Au3AsS3 (R3c) / PBEsol / lattice parameter along the a axis: 10.55 angstrom / unit-cell parameter c: 8.975 angstrom / crystal density: 8.771 g/cm3 / ⟨dNN⟩: 2.308 angstrom / mean bond length at the As site for 3-fold coordination: 2.347 angstrom
(110) B2 ScAl surface (Pm3̄m, no. 221), film 7.1 angstroms in thickness / RPBE / E_vac − EF: 3.84 eV
MnFeCl₄ (C2/m, no. 12), sheet, 2-layer slab / LDA / energy of cleavage: 0.22 J/m2
Mo4GaS8 (F-43m), W substituting for Mo, 1 in 8 / HSE06 / net spin magnetic moment per cell: 2 μB / maximum spin magnetic moment on a single atom: 0.221 μB
CdSe (Fm-3m), (001) surface, 17.2 Å film / PBE / ⟨dNN⟩: 2.815 angstrom / film thickness t from the outermost nuclear positions: 14.56 angstrom / minimum atomic pair distance r_min: 2.769 angstrom
W₃MoSe₇Te (Cm, no. 8), point defect Sb_W (site 1 of 3), site fraction 1/6 / rVV10 / lattice parameter along the a axis: 27.71 angstrom / length of lattice vector b: 3.410 angstrom / unit-cell parameter c: 5.984 angstrom / doped-site bond distance d_avg, averaged over the 6 nearest neighbours: 2.827 angstrom / per-atom volume change ΔV/V0: 4.224 %
MgCdHgS₃ (P3m1, no. 156), point defect In_Hg, site fraction 1/4 / PBE+D3(BJ) (remark: doubtful: it includes the strain energy of another functional's geometry) / substitutional energy: -0.20 eV
(010) YIn₂Cu₃O₆ surface (C2/m, no. 12), film 5.1 angstroms in thickness / PBEsol / surface formation energy: 0.94 J/m2
In₂Ga₂AlAs₅ (R3m, no. 160), neutral point defect Ga_In (site 1 of 2), 40 atoms/cell / r²SCAN+D3(BJ) / calculated largest energy gap near the Fermi level: 0.558 eV / calculated energy gap between occupied and unoccupied states: 0.558 eV
AuGaTe2 (P3m1), neutral Te vacancy (next to 1 Au and 3 Ga), 36-atom cell, from the pure elements / PET-OMat-S (machine-learned potential) / ΔEf: 1.27 eV
ordered Mg₀.₄Zn₀.₆O (Imm2, no. 44) / MACE-MPA-0 (machine-learned potential) / ΔEf: -2.04 eV/atom
fluorite-type Al2Cu (Fm-3m), Ge substituting for Al, 25% Ge / TPSS / electronic density of states near the Fermi level (within about 0.4 eV): 0.266 states/eV per atom
PdCo₂ (P3̄m1, no. 164) / PBE / calculated band gap: 0.00 eV
rock-salt titanium(IV) carbide (Fm3̄m, no. 225), point defect B_C, site fraction 1/16 / AM05 / electronic density of states near the Fermi level (within about 0.4 eV): 0.174 states/eV per atom
ordered In₀.₅Ga₀.₅Se (P6̄m2, no. 187), point defect Hg_In, site fraction 1/8 / PBE+D3(BJ) / substitutional energy: 1.12 eV
(100) NbSiAs surface (P4/nmm, no. 129), film 5.2 angstroms in thickness / PBEsol / electronic density of states near the Fermi level (within about 0.2 eV): 0.821 states/eV per atom
NiAg₃ (Pm3̄m, no. 221) / PBE / volume per atom: 16.0 Å3/atom
Cu (Fm-3m) / r²SCAN / electronic density of states near the Fermi level (within about 0.4 eV): 0.304 states/eV per atom / isotropic shear modulus μ (Hill approximation): 57.26 GPa / Hill Young's modulus EH: 153.8 GPa / C11: 200.2 GPa / C12: 144.5 GPa / C44: 92.44 GPa; vs lab value: shear modulus 48 GPa (polycrystal, 293 K), Young's modulus 130 GPa (fcc), C11 170 GPa (fcc, single crystal, listed beside 0 K calculations), C12 121 GPa (single crystal, 300 K), C44 75.4 GPa (at room temperature, by averaging published measurements, on single crystals)
iridium(IV) oxide, neutral point defect V_O in a sheet, 36 atoms/cell / HSE06 (remark: doubtful: this k-mesh is coarse for a metal) / E_vac − EF: 7.38 eV
Pb₃C₂Ge (P3m1, no. 156), neutral point defect V_Ge, 24 atoms/cell / PBE+D3(BJ) / electronic density of states near the Fermi level (within about 0.4 eV): 0.284 states/eV per atom
rhombohedral boron nitride, sheet, 1-layer-thick film / PBE0@PBE / calculated lowest direct bandgap: 6.866 eV; vs lab value: BN (hexagonal (layered), P63/mmc): smallest direct gap 6.42 eV (film, 300 K, photocurrent excitation spectroscopy)
rock-salt magnesium selenide (Fm3̄m, no. 225) / MACE-MPA-0+D3(BJ) (machine-learned potential) / volume per atom: 19.9 Å3/atom
(110) rutile-type silicon(IV) oxide surface, film 12.0 angstroms in thickness / PBE / surface formation energy: 1.03 J/m2; vs lab value: SiO2 (amorphous): mean surface energy 0.259 J/m² (296 K, heat of solution)
BiSbTe3, neutral Te vacancy (next to 1 Bi and 2 Sb) in a sheet, 20-atom cell / HSE06 (remark: doubtful) / ionization energy: 4.84 eV
(010) ordered In₀.₇₅Ga₀.₂₅P surface (Cm, no. 8), film 10.2 angstroms in thickness / PBEsol / EA: 3.91 eV
In4GaP4As (Cm) / PBE+D3(BJ) / calculated lowest direct bandgap: 0.633 eV
(111) δ-titanium(II) hydride surface (Fm3̄m, no. 225), film 17.9 angstroms in thickness / optB88-vdW / calculated band gap: 0.00 eV; vs lab value: bulk TiH2 (Fm-3m): band gap 0 eV (metallic, no gap)
Li2AuSn (F-43m) / PET-OMat-S (machine-learned potential) / ΔEf: -0.55 eV/atom
(112̄0) ordered GaAs₀.₅Sb₀.₅ surface (P3m1, no. 156), film 10.6 angstroms in thickness / PBE+D3(BJ) / EA: 3.98 eV
Sr6AlInN6 (P-6) / PET-OMat-S+D3(BJ) (machine-learned potential) / isotropic shear modulus μ (Hill approximation): 37.89 GPa / Hill Young's modulus EH: 94.76 GPa / highest Γ-point phonon frequency of the simulation cell: 657.4 1/cm / enthalpy of mixing ΔH_mix from the P63/m end members Sr₃AlN₃ and Sr₃InN₃: 5.799 meV atom⁻¹
germanium-I / LDA / isotropic shear modulus μ (Hill approximation): 55.90 GPa / Hill Young's modulus EH: 133.8 GPa / C11: 129.3 GPa / C12: 45.57 GPa / C44: 67.81 GPa / Poisson's ratio (Voigt–Reuss–Hill average): 0.197; vs lab value: shear modulus 54.8 GPa, Young's modulus 131.1 GPa (298 K), C11 128.5 GPa, C12 48.3 GPa (single crystal, 298 K), C44 67 GPa (diamond, single crystal), Poisson's ratio 0.278 (cubic)
Hf₂TiZrO₈ (P4̄2m, no. 111) / MS2 / calculated band gap: 3.72 eV